First-principles data

Q: What does MACE-MPA-0 (machine-learned potential) give for GeSiO4 in Cmmm (at 6 GPa)?
A: The average volume per atom is 8.7 Å^3/atom.

Q: What does PET-OMat-S (machine-learned potential) give for Ba2PbAs2 in Cmc2_1?
A: The average volume per atom is 35.2 Å^3/atom.

Task: estimate the PBEsol result for cubic argentous oxide in Pn-3m.
Answer: average volume per atom 17.5 Å^3/atom
As measured, it has a volume of 17.98 Å³/atom (diffraction).

Task: estimate the PBE result for TiVGeSi3 in C2 (under uniaxial strain of -2.4% in the [100] direction).
Answer: average volume per atom 13.7 Å^3/atom

Q: What does MACE-MPA-0 (machine-learned potential) give for ScSnSe2I in I-4m2?
A: The average volume per atom is 34.6 Å^3/atom.

Q: What does PBEsol give for MnP-type nickel monosilicide?
A: The average volume per atom is 11.8 Å^3/atom.
Experimentally, NiSi (Pnma) has a volume of 12.10 Å³/atom (diffraction).

Q: What does PBEsol give for CaCu2O4 in I41/a (-1.5% biaxial strain in the (001) plane)?
A: The average volume per atom is 10.7 Å^3/atom.

Q: What does LDA give for Hf2AlTiC4 in Pmmm (under uniaxial strain of +1% in the [100] direction)?
A: The average volume per atom is 11.0 Å^3/atom.

Task: estimate the PBE result for TaTiSi4 in Amm2.
Answer: average volume per atom 14.7 Å^3/atom

Task: estimate the r²SCAN+D3(BJ) result for trigonal Te in P3221.
Answer: average volume per atom 34.0 Å^3/atom
In experiments on it, the volume is 34.00 Å³/atom (diffraction).

Q: What does PBE+D3 give for tiemannite (mercuric selenide) (+4.5% (001) biaxial strain)?
A: The average volume per atom is 29.7 Å^3/atom.
When unstrained HgSe (F-43m) is measured, the volume is 28.07 Å³/atom (diffraction).

Task: estimate the MACE-MPA-0 (machine-learned potential) result for W2MoO9 in Cmmm (+0.5% biaxial strain in the (001) plane).
Answer: average volume per atom 15.8 Å^3/atom